DFT results

ordered Sr0.2Ca0.8Ag in P4/mmm, No. 123, biaxial ε_∥ = +1%, (001) plane
functional: PET-OMat-S (machine-learned potential)
average volume per atom: 27 Å³ per atom

Ir4Mn in C2/m
functional: PET-OMat-S (machine-learned potential)
average volume per atom: 14 Å³ per atom

NaHCl2 in Pnnm, No. 58, +3% uniaxial strain parallel to [010]
functional: vdW-DF-cx
average volume per atom: 21 Å³ per atom

Ag2CuSn in Fm-3m, No. 225
functional: DFT (PBEsol)
average volume per atom: 17 Å³ per atom

Sb4As2TeS3 in Cm, No. 8
functional: rev-vdW-DF2
average volume per atom: 26 Å³ per atom

CaTiIrAl in P4/nmm, No. 129, biaxial ε_∥ = -0.5%, (110) plane
functional: SCAN+rVV10
average volume per atom: 17 Å³ per atom

Nb2W3Sn in Cmmm
functional: r2SCAN meta-GGA
average volume per atom: 17 Å³ per atom

C10H2Cl2O2S2 in P2_1/c, No. 14, pressure: 2 GPa
functional: r2SCAN+D3(BJ)
average volume per atom: 12 Å³ per atom
expt.: C10H2Cl2O2S2 (P21/c) at ambient pressure: volume 14.55 Å³/atom (100 K, diffraction)

Cd4HgS4Te in Cm, No. 8, biaxial ε_∥ = -1.6%, (001) plane
functional: Stillinger-Weber (force field)
average volume per atom: 26 Å³ per atom

IrCo8 in I4/mmm, No. 139, pressure: 16 GPa
functional: PET-OMat-S (machine-learned potential)
average volume per atom: 10 Å³ per atom

YAl3B4O12 in R32, No. 155, pressure: 16 GPa
functional: HSE06 hybrid DFT
average volume per atom: 8 Å³ per atom
expt.: YAl3B4O12 (R32) at ambient pressure: volume 9.02 Å³/atom (diffraction)

CdAl2SiO6 in R3
functional: DFT (PBEsol)
average volume per atom: 9 Å³ per atom

Sn3P4 in P-43m, No. 215
functional: vdW-DF3-opt2
average volume per atom: 25 Å³ per atom

BaNbS3 in Pm-3m, No. 221, biaxial ε_∥ = +1.5%, (001) plane
functional: HSE12s
average volume per atom: 23 Å³ per atom

W2Zr3C5 in R-3m
functional: PET-OMAD-S (machine-learned potential)
average volume per atom: 12 Å³ per atom

Ag2AuSb4 in C2/m, No. 12, biaxial ε_∥ = +0.5%, (001) plane
functional: r2SCAN meta-GGA
average volume per atom: 25 Å³ per atom

La2Ni3ZnSb4 in P-4m2, No. 115, -1% uniaxial strain parallel to [110]
functional: PET-OMat-S (machine-learned potential)
average volume per atom: 21 Å³ per atom

BaOsF6 in R-3m, at 2.5 GPa
functional: DFT (PBEsol)
average volume per atom: 14 Å³ per atom

Si7Ge2Sn5 in R3m, No. 160
functional: PET-OMat-S (machine-learned potential)
average volume per atom: 26 Å³ per atom

Na3In3Ga2N6 in P-6, No. 174
functional: DFT-LDA
average volume per atom: 14 Å³ per atom

TaMoCo3Cu in R3m, No. 160
functional: HSE06 hybrid DFT
average volume per atom: 13 Å³ per atom

Ti4InN2S in P-6m2, -2.4% biaxial strain in the (11-20) plane
functional: HSEsol
average volume per atom: 12 Å³ per atom

SnS2 in R-3m
functional: vdW-DF-C09
average volume per atom: 22 Å³ per atom

CuAuSn in I4/mmm, No. 139, +1.2% uniaxial strain parallel to [100]
functional: r2SCAN meta-GGA
average volume per atom: 18 Å³ per atom